Computed values

| Crystal | Symmetry | Case | experiment | Theory | Result |
|---|---|---|---|---|---|
| (11-20) GaAlN2 surface | R-3m | 8.8 Å slab | - | PBEsol | ionization potential (IP) 4.72 eV |
| (11-20) PbCdSeTe surface | R3m | 6.5 Å slab | - | PBE | mean distance to the closest neighbouring atom 2.781 Å; extent of the slab's atomic coordinates along the surface normal 5.299 Å; minimum interatomic distance 2.648 Å |
| SbAs (antimony arsenide) | R3m | - | band gap 0 eV (metallic, no gap) | SCAN | calculated band gap 0.00 eV |
| FeTe | Cmme | under -2.4% of biaxial strain in the (001) plane | unstrained FeTe (P4/nmm): ordered moment 2.3 μB (for Fe, approximate) | r2SCAN | N(E) within ~0.4 eV of EF 0.592 states/eV per atom; maximum local spin moment 2.607 μ_B |